First-principles data

## Ba₂O₆SnTi (P4/mmm)
PBEsol results
remark: doubtful
orientationally averaged effective hole mass (harmonic average): 1.097 m_e

## Al₆NiTi (C2/m), C2/m atomic arrangement with 83% mixed pairs
HSE06 results
electronic DOS in a window of about ±0.4 eV centered on the Fermi energy: 0.308 states/eV per atom

## MgRuIn (Amm2)
r2SCAN results
mean atomic volume: 17.0 Å³/atom

## Br₅FTi₂ (Amm2)
LDA results
remark: doubtful: this method may have relaxed the cell to another structure than the given one
electronic DOS in a window of about ±0.2 eV centered on the Fermi energy: 0.341 states/eV per atom

## GdNSc₂Zn (P4/mmm)
HSE06 results
elastic modulus C13: 38.25 GPa
elastic modulus C33: 213.3 GPa
elastic modulus C44: 69.94 GPa
highest spin moment of any atom: 7.033 Bohr magnetons
Voigt-Reuss-Hill Poisson ratio ν_VRH: 0.227
longitudinal wave velocity of the polycrystalline aggregate: 5.684 km s⁻¹

## Ag2CaSiSSe3 (Cm)
r2SCAN results
ΘD (elastic): 164.4 K

## C12H12Br2Cl2CuN2 (P-1), +3% biaxial strain in the (001) plane, other dimensions held
HSE06+D3 results
highest spin moment of any atom: 0.585 Bohr magnetons

## CaFeRaS₆Sr (F4̄3m), (111)-layered antiferromagnetic order
HSE06 results
highest spin moment of any atom: 3.013 Bohr magnetons

## Co₃Cr (Pmmm)
PBEsol results
electronic DOS in a window of about ±0.2 eV centered on the Fermi energy: 1.340 states/eV per atom
average Fermi velocity: 2.538 10⁵ m/s
spin polarization near EF: -28.86 %
GH: 136.8 GPa
Hill-averaged Young's modulus: 349.0 GPa
highest spin moment of any atom: 1.169 Bohr magnetons

## BiCa₂CdP (Cmc2₁)
PBEsol results
a-axis length: 4.378 Å
cell parameter along the b axis: 17.34 Å
lattice parameter c: 6.896 Å
density ρ: 5.488 g/cm3
average nearest-neighbor distance ⟨dNN⟩: 2.843 Å

## CSi₅Sn₂ (I4̄), +3.6% biaxial strain in (001), no Poisson relaxation
r2SCAN results
average nearest-neighbor distance ⟨dNN⟩: 2.209 Å
shortest Si nearest-neighbour distance: 1.986 Å
d_max from Si to its first coordination shell: 2.412 Å

## C₁₀H₁₂P₂O₄ (P1̄)
r2SCAN+D4 results
remark: doubtful: it includes the strain energy of another functional's geometry
E_form: -0.28 eV atom⁻¹

## Fe3Pd (Pmmn)
AM05 results
electronic DOS in a window of about ±0.2 eV centered on the Fermi energy: 1.127 states/eV per atom
spin polarization near EF: -73.81 %
highest spin moment of any atom: 2.821 Bohr magnetons

## Au₄Cu₃In (I4/mmm)
PET-OMAD-S (machine-learned potential) results
B0: 139 GPa

## VCrPt6 (P4/mmm), -1.5% biaxial strain in the (001) plane
PBEsol results
electronic DOS in a window of about ±0.2 eV centered on the Fermi energy: 0.930 states/eV per atom
spin polarization near EF: 55.31 %
highest spin moment of any atom: 2.946 Bohr magnetons
strain energy: 8.313 meV per atom
avg. in-plane stress (+ = tension): -6.416 GPa

## C₈H₄N₂ (P2₁/c), 4.5 GPa
GW (G₀W₀@r2SCAN) results
calculated smallest direct gap: 4.840 eV

## CoAgCuAl5 (P3m1)
MACE-MPA-0 (machine-learned potential) results
lowest Γ-point phonon frequency excluding acoustic modes (imaginary reported as negative): 64.54 cm⁻¹

## D019 Fe₃Ga, +3% biaxial strain in (0001), no Poisson relaxation
PBEsol results
average nearest-neighbor distance ⟨dNN⟩: 2.518 Å
shortest Ga nearest-neighbour distance: 2.600 Å
d_max from Ga to its first coordination shell: 2.624 Å

## alpha-plumbous oxide (P4/nmm), +2% strain along the [100] axis, no transverse cell relaxation
LDA results
remark: doubtful
orientationally averaged effective hole mass (harmonic average): 2.020 m_e

## OPbSe₂Sr (Pnma)
r2SCAN results
density ρ: 6.314 g/cm3
average nearest-neighbor distance ⟨dNN⟩: 2.489 Å
a-axis length: 7.847 Å
cell parameter along the b axis: 4.116 Å
lattice parameter c: 15.27 Å
mean bond length between the Pb site and its 2 nearest neighbours: 2.329 Å

## CdGeNSr₂ (P2₁/m), -1% (001) biaxial strain
PET-MAD-S 1.6 (machine-learned potential) results
strain energy: 1.417 meV per atom
avg. in-plane stress (+ = tension): -0.963 GPa

## TaMnSe5 (P21/m), +0.75% uniaxial strain along [010]
rVV10 results
remark: not the ground state
a-axis length: 9.230 Å
cell parameter along the b axis: 3.603 Å
lattice parameter c: 10.53 Å
density ρ: 6.623 g/cm3
average nearest-neighbor distance ⟨dNN⟩: 2.550 Å
shortest Se nearest-neighbour distance: 2.490 Å

## CGe₅Si₄ (Imm2)
optPBE-vdW results
calculated energy band gap: 0.00 eV

## Na₂PtS₂ (Immm), -0.8% strain applied along the [010] axis
HSE06 results
remark: doubtful
CBM effective mass: 0.41 m_e

## Co₂ILiO₆ (R3), +0.75% (101̄0) biaxial strain
HSE06 results
lattice parameter c: 12.94 Å
density ρ: 5.872 g/cm3
average nearest-neighbor distance ⟨dNN⟩: 1.937 Å
shortest Li nearest-neighbour distance: 2.153 Å
d_max from Li to its first coordination shell: 2.209 Å
out-of-plane strain ε⊥ for the (101̄0) orientation: -0.556 %

## CoNiPdPt (P2/m)
WC results
electronic DOS in a window of about ±0.2 eV centered on the Fermi energy: 1.337 states/eV per atom
average Fermi velocity: 2.663 10⁵ m/s
spin polarization near EF: -71.32 %
highest spin moment of any atom: 1.999 Bohr magnetons

## antifluorite dimagnesium silicide, +2.4% strain along the [111] axis, no transverse cell relaxation
HSE06@PBE results
calculated smallest direct gap: 2.291 eV
measured: unstrained Mg2Si (Fm-3m): smallest direct gap 2.17 eV (roughly, at 77 K, by reflectivity)

## AsHgIn (C2/m)
WC results
mean atomic volume: 23.1 Å³/atom

## InGaAlSb3 (I4mm)
PET-MAD-S 1.6 (machine-learned potential) results
B0: 53 GPa

## SSe₅Sn₈Te₂ (F222)
PET-MAD-S 1.6 (machine-learned potential) results
remark: without LO-TO splitting
highest phonon wavenumber at q = 0 (without LO–TO splitting): 141 cm⁻¹

## Ag5PO4F2 (Amm2), +3% uniaxial strain along [100], other dimensions held
r2SCAN results
strain energy: 4.214 meV per atom
uniaxial stress σ (positive in tension): 3.553 GPa

## CoTe (I4/m)
PBEsol results
electronic DOS in a window of about ±0.2 eV centered on the Fermi energy: 0.822 states/eV per atom
GH: 35.92 GPa
Hill-averaged Young's modulus: 96.91 GPa
elastic modulus C11: 129.0 GPa
elastic modulus C12: 101.2 GPa
elastic modulus C13: 74.48 GPa